Calculated properties

W2MoSi6 [C2/m], (100) surface, 7.8 Å film by PET-OMat-S (machine-learned potential) -> surface energy 2.21 J/m2
alpha-PtO2 [P-3m1], sheet, 2 layers by DFT (LDA) -> electron affinity 5.77 eV
PtNiSi2 [#26], (010) surface, 11.7-Å-thick slab by r2SCAN+SOC -> density of states within about 0.2 eV of the Fermi level 0.480 states/eV per atom
Al2Ga2SbAs3 [#35] by MACE-MPA-0+D3(BJ) (machine-learned potential) -> shear modulus (Hill average) 30.89 GPa, Young's modulus (Hill average) 80.89 GPa, highest zone-centre vibration of the computed cell 336.9 cm⁻¹, energy of mixing from Al4SbAs3 and Ga4SbAs3 in the P-43m structure -3.152 meV/atom, Poisson's ratio (Hill average) 0.310, Vickers hardness (empirical estimate) 4.664 GPa
Ni7Ag [#225], Co replacing Ni (Co_Ni) (next to 2 Ag and 10 Ni), 14.3% Co doping by WC -> density of states within about 0.4 eV of the Fermi level 1.445 states/eV per atom, spin polarisation near the Fermi level -65.53 %, net spin moment of the cell 4.939 μB, largest spin moment on one atom 1.702 μB
silver subfluoride (Ag2F) [P-3m1], Bi substituting for Ag, 1 in 18 by DFT (r2SCAN) -> density of states within about 0.4 eV of the Fermi level 0.148 states/eV per atom
B2 AuZn, neutral Au-site vacancy (V_Au), 32-atom supercell, Zn-rich conditions by DFT (PBEsol) -> formation energy 0.20 eV
AgCuGa2O4 [#187], (11-20) surface, 4.5-Å-thick slab by SCAN (remark: doubtful: it includes the strain energy of another functional's geometry) -> surface energy 1.24 J/m2
GeSi2N4 [#11], neutral Ge-site vacancy (V_Ge), 28-atom supercell, referenced to the pure elements by DFT (PBE) -> formation energy 8.72 eV
FeB-type TiSi [Pnma], (100) surface, 9.8 Å film by DFT (r2SCAN) -> work function 2.95 eV
Nb4MnC2S4 [#10], Br replacing S (Br_S) (4-fold site), 25% Br doping by PW91 -> density of states within about 0.4 eV of the Fermi level 0.381 states/eV per atom, spin polarisation near the Fermi level -6.75 %, net spin moment of the cell 4.255 μB, largest spin moment on one atom 3.678 μB
NiCu, thin film exposing the (11-20) face, slab thickness ca. 7 Å, Miller indices {110} in the underlying cubic lattice, Ru substitution at the outermost Cu positions by DFT (LDA) -> density of states within about 0.2 eV of the Fermi level 1.446 states/eV per atom, spin polarisation near the Fermi level -34.92 %, largest spin moment on one atom 1.322 μB
L12 Fe3Pt, Co replacing Fe (Co_Fe), 16.7% Co doping by DFT (PBE) -> density of states within about 0.4 eV of the Fermi level 1.043 states/eV per atom, spin polarisation near the Fermi level -50.76 %, net spin moment of the cell 15.92 μB, largest spin moment on one atom 2.723 μB
TaWTe4 [#187], neutral Ta-site vacancy (V_Ta), 24 atoms/cell by rev-vdW-DF2 -> mean outward shift of the defect site's first shell of neighbours 0.022 Å, largest shift of a host atom 0.120 Å
L12 FeNi3 [Pm-3m] by DFT (PBEsol) -> density of states at the Fermi level 0.766 states/eV per atom, mean Fermi velocity 2.882 10⁵ m/s, spin polarisation near the Fermi level -58.93 %, largest spin moment on one atom 2.832 μB [measured: ordered moment = 3.1 μB (single crystal, for Fe, 300 K, atomically ordered, neutron scattering)]
ZrTi3O8 [C222], S substituting for O (site 2 of 3), 1 in 24 by PBEsol0 -> calculated widest gap near the Fermi level 3.950 eV, calculated gap between filled and empty levels 3.950 eV
Ba3GeO5 [#140] by DFT (PBEsol) -> mean electronic relative permittivity 4.044, long-wavelength refractive index (mean over directions) 2.011, birefringence (extraordinary less ordinary index) -0.004 [measured: Ba3GeO5 (tetragonal): refractive index = 1.91 (at 589 nm, greatest principal value)]
AlIn2Ga2P3As2 [#8] by PET-OMat-S (machine-learned potential) -> shear modulus (Hill average) 36.22 GPa, Young's modulus (Hill average) 91.10 GPa, highest zone-centre vibration of the computed cell 402.0 cm⁻¹, energy of mixing from In3Ga2P3As2 and Al3Ga2P3As2 in the Cm structure 5.179 meV/atom
Ga2AlPAs2 [#119] by DFT (r2SCAN) (remark: doubtful: it includes the strain energy of another functional's geometry) -> formation energy -0.52 eV/atom
orthorhombic PtSi, (100) surface, 11.3-Å-thick slab by DFT (PBEsol) (remark: doubtful: it includes the strain energy of another functional's geometry) -> surface energy 1.77 J/m2
Sn3PbSeS3 [#123] by DFT (LDA) -> volume 24.1 Å³/atom
Hf2ZrC3 [#71], (001) surface, 14.7-Å-thick slab by DFT (PBE) -> density of states within about 0.2 eV of the Fermi level 0.296 states/eV per atom
GaAl2N3 [P3m1], neutral Al vacancy (site 1 of 4), 48-atom cell, from the pure elements by DFT (PBE) -> formation energy 8.74 eV
SnO [#31], isolated sheet, 1 layer thick by PBE+D3(BJ) -> cleavage energy 0.39 J/m2
defect chalcopyrite CdIn2Se4 [#82] by DFT (PBE) (remark: doubtful) -> static dielectric constant 11.3
3C-SiC [F-43m], (110) surface, 9.3 Å film, hydrogen-capped by DFT (PBEsol) -> distance between the film's outermost nuclei other than H 7.695 Å, shortest distance between two atoms other than H 1.871 Å
Hf2ZrWO8 [#115] by PET-OMat-S (machine-learned potential) -> bulk modulus 186 GPa
InSe [R3m], sheet, 3 layers by PBE+D3(BJ) -> cleavage energy 0.32 J/m2
cubic SnTe, (110) surface, 11.3-Å-thick slab by revPBE -> calculated band gap 0.00 eV [measured: bulk SnTe (NaCl type, Fm-3m): band gap = 0.3 eV]
CoCuO4 [#65], (100) surface, 6.0-Å-thick slab by DFT (PBEsol) (remark: doubtful) -> magnetic moment 0.24 μB/atom
rock-salt TaC, (001) surface, 13.4-Å-thick slab by DFT (PBE) -> work function 3.62 eV [measured: work function = 4.3 eV ((001) face, experiment quoted from Aizawa)]
Ba4HfZrPb2O12 [#139] by MACE-MPA-0 (machine-learned potential) -> bulk modulus 123 GPa